Calculated properties

With HSE06 hybrid DFT, we obtain for a substitutional Al impurity at the B site in hexagonal Ca3BSbO3 (P63/mmc) (1 in every 6 substituted) a lattice parameter a of 5.210 Å, a lattice parameter c of 12.77 Å, an average distance from the dopant site to its 3 nearest neighbors of 1.672 Å and a relative variation of the volume per atom of 2.561 %.

Calculations on rhombohedral PdZnF6 (R-3) with r2SCAN meta-GGA yield a lattice parameter a of 4.953 Å and a lattice parameter c of 13.65 Å. In the lab, it shows a = 4.95 Å (powder).

Calculations on a (001) surface slab of FeNi2 (slab thickness of about 9 Å) with GGA-PBEsol yield a lattice parameter a of 3.493 Å, a b of 10.48 Å, an average nearest-neighbor distance of 2.419 Å and a vertical distance between the top and bottom atoms of 6.976 Å.

Calculations on rhombohedral SrNiCuGa (R3m) with r2SCAN meta-GGA yield a lattice parameter a of 4.193 Å and a lattice parameter c of 15.76 Å.

Calculations on HgZnSSe (Pm) with HSE06 hybrid DFT yield a lattice parameter a of 6.691 Å, a b of 4.081 Å, a lattice parameter c of 7.150 Å, a ρ_calc of 6.412 g/cm^3, an average nearest-neighbor distance of 2.437 Å and a lattice angle β of the conventional cell of 90.04 degrees.

Calculations on Pd substituting for Pt (site 1 of 3) in Pt5Ni3Cu8 (C2/m) (1 in 15) with r2SCAN meta-GGA yield a lattice parameter a of 8.581 Å, a b of 2.676 Å, a lattice parameter c of 17.95 Å, an average distance from the dopant site to its 12 nearest neighbors of 2.640 Å and a relative variation of the volume per atom of -0.099 %.

With r2SCAN meta-GGA, we obtain for LaMnFeSi2 (I-4m2) (remark: doubtful: the cell may not be fully relaxed) a lattice parameter a of 4.149 Å and a lattice parameter c of 10.17 Å.

Calculations on a substitutional Cl impurity at the Te site in tetragonal Li2BaSiTe4 (I-42m) (1 in every 16 substituted) with r2SCAN meta-GGA yield a lattice parameter a of 7.549 Å, a lattice parameter c of 8.882 Å, an average distance from the dopant site to its 3 nearest neighbors of 2.727 Å and a relative variation of the volume per atom of -0.826 %.